Simulation summary

When Al5PAs4 [R3m, rhombohedral] (ε_biax = +1% in the (0001) plane) is calculated with GGA-PBE, the atomic volume is 23.3 Å³/atom.

When ScInN2 (scandium indium nitride) [P4/mmm, tetragonal] (uniaxial strain ε = -1% along [110]) is calculated with LAK, the atomic volume is 12.3 Å³/atom.

We ran GGA-PBEsol on hexagonal-diamond Ge [P6_3/mmc, hexagonal] and found that its atomic volume is 22.8 Å³/atom. Experimentally, Ge (Fd-3m) has a volume of 22.64 Å³/atom (298 K, diffraction).

We ran WC on 6H-SiC (P63mc configuration 1 prior to optimization) and found that its atomic volume is 10.5 Å³/atom. In the lab, it shows a volume of 10.36 Å³/atom (6-layer polytype, diffraction).

We ran PET-MAD-S 1.6 (machine-learned potential) on ZnSiN2 [P3m1, trigonal] (ε_biax = +3% in the (11-20) plane) and found that its atomic volume is 10.9 Å³/atom.

We ran Stillinger-Weber (force field) on ZnHg5S6 (zinc mercury sulfide) [Pm, monoclinic] and found that its atomic volume is 24.2 Å³/atom.

When SbFeO3 [R3m] (+1.5% uniaxial strain along [1-100]) is calculated with LDA, the atomic volume is 11.3 Å³/atom.

When ZnHgTe2 (zinc mercury telluride) [R3m, rhombohedral] is calculated with r2SCAN+SOC, the atomic volume is 31.8 Å³/atom.

When Fe7Pt8Ni intermetallic [Cmmm, orthorhombic] (ε_biax = -3% in the (001) plane) is calculated with GGA-PBEsol, the atomic volume is 12.9 Å³/atom.

We ran rigid-ion Morse (force field) on Ba2TiSnO6 (barium titanium tin oxide) [P4/mmm, tetragonal] (ε_biax = -1% in the (110) plane) and found that its atomic volume is 13.3 Å³/atom.

When Pt2CoGe2 [Amm2] (at 2.5 GPa) is calculated with GGA-PBE, the atomic volume is 15.1 Å³/atom.

When θ-Al2O3 [C2/m] is calculated with PET-OMat-S+D3(BJ) (machine-learned potential), the atomic volume is 9.5 Å³/atom. Experimentally, Al2O3 (C2/m) has a volume of 9.37 Å³/atom (diffraction).